Computed values

compound & symmetry & theory & result & expt. \\
\hline
CrVO₃ & #13 & r2SCAN+U & density 5.04 g/cm³; E_compound − E_competing phases 7 meV/atom & - \\
Rh₃Te₃BrCl₂ & #12 & r2SCAN+rVV10 & formation enthalpy -0.65 eV per atom & - \\
Re2TcRh2 & R3m & r²SCAN & bulk elastic modulus 330 GPa & - \\
Li₂MnO₂ & #24 & HSE06 & average volume per atom 10.2 Å^3/atom & Li2MnO2 (P-3m1): volume 9.38 Å³/atom (diffraction) \\
Th₂Ru₃Ir₃B₄ & #44 & BEEF-vdW & density 13.83 g/cm³; D(EF) 0.35 per eV per atom & - \\
Al₃Cr₂O₅(OH)₅ & #8 & PBE & magnetic moment per atom 0.00 Bohr magnetons per atom & - \\
NbIn₉ & #129 & r²SCAN & density 7.47 g/cm³; cohesive energy (E_coh) 2.76 eV per atom; D(EF) 0.50 per eV per atom & - \\
CaZnPb & P63/mmc & r²SCAN & bulk elastic modulus 41 GPa & - \\
NaFeO3 & Pm-3m & r²SCAN & density 4.15 g/cm³; E_compound − E_competing phases 159 meV/atom; cohesive energy (E_coh) 4.19 eV per atom; D(EF) 0.27 per eV per atom & - \\
Sr₄HgCdSn₂ & #166 & r²SCAN & formation enthalpy -0.68 eV per atom & - \\
CsRbPt & F-43m & r2SCAN+rVV10 & density 5.60 g/cm³; E_compound − E_competing phases 100 meV/atom; cohesive energy (E_coh) 2.59 eV per atom & - \\
Mn₃Ru & #225 & r²SCAN & bulk elastic modulus 130 GPa & - \\
BaSr₂SnS₄ & #123 & HSE06 & calculated band gap 1.12 eV & - \\
Co₃(HPO₄)(PO₄)(OH)₂ & #1 & r2SCAN+U & formation enthalpy -1.74 eV per atom & - \\
TiNb2Ga & P42/mmc & PBE & formation enthalpy -0.23 eV per atom & - \\
CrV₃Se₃S & #1 & r²SCAN & calculated band gap 0.18 eV & - \\
RbEuGdF₆ & #147 & PBE & formation enthalpy -3.63 eV per atom & - \\
Gd6IrAg2 & P-62m & r²SCAN & formation enthalpy -0.35 eV per atom & - \\
Fr₂MnF₅ & #36 & r2SCAN+U+rVV10 & average volume per atom 22.1 Å^3/atom & - \\
RbNaEuNbO₅ & #129 & r²SCAN & formation enthalpy -2.75 eV per atom & - \\
SnBiAsTe & #166 & r2SCAN+rVV10 & magnetic moment per atom 0.00 Bohr magnetons per atom & - \\
Cs4SrCl6 & R-3c & PBEsol, fully quasi-harmonic & full-QHA αV/3 at 300 K (PBEsol) 76.2 10⁻⁶/K & - \\
K₅As₂O₄(N₃)₃ & #1 & r2SCAN+rVV10 & density 2.58 g/cm³; E_compound − E_competing phases 125 meV/atom; cohesive energy (E_coh) 4.04 eV per atom & - \\
MnPtAl & #194 & PBE & density 10.40 g/cm³; E_compound − E_competing phases 68 meV/atom; cohesive energy (E_coh) 4.92 eV per atom; D(EF) 0.56 per eV per atom & - \\